Formula; Space group; System; Method; Remark; Theoretical band gap Eg [eV]; expt.
AgLa2As; Cmcm; -; HSE06; -; 0.00; -
Ga2ZnPdSr; I-4m2; (1 0 0)-oriented surface, thickness t = 8.7 Å; r²SCAN+D3(BJ); -; 0.00; -
Ag4PdCa5; P4/mmm; (1 0 1)-oriented surface, thickness t = 14.1 Å; HSE06; -; 0.00; -
CuTi2H2; I4/mmm; (1 0 0)-oriented surface, thickness t = 4.7 Å; HSEsol; -; 0.00; -
Mg2PtAl; P63/mmc; (0001) surface, 12.9 Å film; HSE06; -; 0.00; -
BiCu2Ba2S5; C2/m; (0 1 0)-oriented surface, thickness t = 4.0 Å; r²SCAN; -; 0.00; -
InCu4Mn; P63mc; -; HSE06; -; 0.00; -
Cs2Sb; Pnma; (010) surface, 9.5 Å film; r²SCAN+D3(BJ)-ATM; doubtful: the gap is so narrow that the bands may be crossed or inverted; 0.03; -
Zn4SiGe3O12; Cm; -; GGA-PBEsol; -; 2.66; -
Ru2CoCuAl4; -; (110) film, about 8 Å thick; r²SCAN; -; 0.00; -
SnPb2CaTe3S; Pm; -; r²SCAN0; -; 1.80; -
AlIn2Sr2; C2/m; (1 0 0)-oriented surface, thickness t = 10.4 Å; r²SCAN; -; 0.00; -
Cd2SnSeS3; P1; -; mBJ; -; 2.22; -
Ni4Fe5Mn; P4mm; -; HSE06; -; 0.00; -
Nd2O2S; P-3m1; -; r²SCAN-L; -; 1.21; band gap = 4.28 eV (optical band gap)
KNaZnCdBiSb; Cm; -; r²SCAN; -; 0.00; -
Mg3SiS; Imma; -; M06-SX; -; 0.25; -
LiC2HO2; P-1; (010) surface, 4.7 Å film; r²SCAN+rVV10; -; 3.19; -
Ni2CaP4; Fddd; -; GGA-PBEsol; -; 0.00; -
SrMgZn2Ga2; C2/m; -; LDA; -; 0.00; -
Ga5SbAs2Se3; Pmm2; -; r²SCAN+rVV10; -; 0.56; -
HfGa2CdO6; P-3m1; (10-10)-oriented surface, thickness t = 5.9 Å; GGA-PBEsol; -; 1.60; -
Y2SbTe; P4/mmm; (1 1 0)-oriented surface, thickness t = 12.2 Å; HSE06; -; 0.00; -
Sn2ZrF8; C2/m; -; HSE06; -; 4.99; -
In2Au4Sb; R-3m; (0001)-oriented surface, thickness t = 13.2 Å; r²SCAN; -; 0.00; -
ZnAgAsO4; I-4; (1 0 0)-oriented surface, thickness t = 7.5 Å; HISS+SOC; -; 3.69; -
In2GaPSb2; I-4m2; (100) surface, 6.6 Å film; GGA-PBEsol; -; 0.00; -
Cd2EuSb2; P-3m1; (0001)-oriented surface, thickness t = 22.3 Å; HSE06; doubtful; 0.43; bulk Cd2EuSb2 (P-3m1): band gap = 0.52 eV (4 K, infrared transmission edge)
MoO3; Cc; -; HSE06; -; 3.14; MoO3 (Pnma): optical gap = 3.05 eV (approximate)
InPd3; Pmmn; (1 0 0)-oriented surface, thickness t = 4.6 Å; r²SCAN; -; 0.00; -
Al2InSb3; C2; (1 0 0)-oriented surface, thickness t = 13.3 Å; HSE12; -; 1.48; -
scheelite-type LuPO4; -; (0 0 1)-oriented surface, thickness t = 8.2 Å; GGA-PBEsol; -; 4.96; bulk LuPO4 (I41/amd): optical gap = 8.6 eV (host exciton creation energy)